Simulation summary

We ran r²SCAN+rVV10 on Li₂PbSnS₂Se₂ (P2) (P2 ordering, 44% unlike pairs) (remark: doubtful: it includes the strain energy of another functional's geometry) and found that its energy relative to the C2 order is 4.548 meV/atom.

We ran PBEsol+SOC on YSb₂ (P4/nmm) (in the unit cell of USb₂) and found that its density of states within about 0.4 eV of the Fermi level is 0.642 states/eV per atom.

We ran DFT-HSE06 on Y₄Ag₄Se₃STe₄ (Pm) (under +5.4% shear between [001] and [010]) and found that its theoretical smallest direct gap is 2.215 eV, its hole mass (harmonic mean over directions) is 0.621 m_e, its energy relative to the unstrained cell is 5.503 meV/atom and its shear stress is 1.185 GPa.

We ran SevenNet-0 (machine-learned potential) on LiBa₄Nb₃O₁₂ (Im3̄m) and found that its longitudinal speed of sound in a polycrystal is 6.081 km/s, its transverse speed of sound in a polycrystal is 3.493 km/s and its elastic Debye temperature is 473.4 K.

When Bi2Te3-type In2Te3 (R-3m) is calculated with LDA+SOC, the density of states within about 0.2 eV of the Fermi level is 0.333 states/eV per atom.

When C₁₂H₁₆NiO₂S₈ (P1̄) is calculated with DFT-r2SCAN, the electron effective mass is 2.46 electron masses.

When Rb₂MnFeC₆N₆ (Fm3̄m) is calculated with vdW-DF-cx, the largest spin moment on one atom is 4.406 μB.

We ran PBEsol+U+SOC on Li₃UO₄ (I4/mmm) and found that its magnetic moment is 0.1 μB per atom.

When Cu3SbTe4 (C2/m) is calculated with DFT-HSE06, the theoretical band gap is 0.0 eV.

We ran MACE-MPA-0 (machine-learned potential) on VRhCoPt (Pmmm) and found that its shear modulus (Hill average) is 147.7 GPa, its Young's modulus (Hill average) is 369.9 GPa, its Poisson's ratio (Hill average) is 0.252, its longitudinal speed of sound in a polycrystal is 5.944 km/s, its transverse speed of sound in a polycrystal is 3.421 km/s and its elastic Debye temperature is 476.0 K.

We ran DFT-r2SCAN on La₂Pd₂Tl (P4/mbm) and found that its volume is 25 Å³ per atom.

We ran DFT-r2SCAN on vacancy-ordered double perovskite cesium hexabromostannate and found that its density is 4.339 g/cm³, its mean distance to the nearest neighbour is 2.908 Å, its lattice constant a is 10.98 Å and its mean distance from the Sn site to its 6 nearest neighbours is 2.630 Å. Experiment gives it a = 10.77 Å (powder, diffraction).

We ran DFT-r2SCAN on bismuth sulfide (Pccn) (biaxial ε_∥ = +2.4%, (001) plane) and found that its volume is 31 Å³ per atom. Experimentally, unstrained Bi2S3 (Pnma) has a volume of 25.35 Å³/atom (diffraction).

When YZrTiNi₉ (R3m) (biaxial ε_∥ = -2%, (0001) plane) is calculated with DFT-HSE06, the volume is 13 Å³ per atom.

When C₅H₅BO₄ (P2₁/c) (biaxial ε_∥ = -1.2%, (001) plane) is calculated with r²SCAN+D3(BJ)-ATM, the hole mass (harmonic mean over directions) is 2.308 m_e, the energy relative to the unstrained cell is 0.286 meV/atom and the mean in-plane stress, positive in tension is -0.446 GPa.

When PdPt (Amm2) (on the lattice of NiPt) is calculated with DFT-r2SCAN, the density of states within about 0.2 eV of the Fermi level is 1.676 states/eV per atom.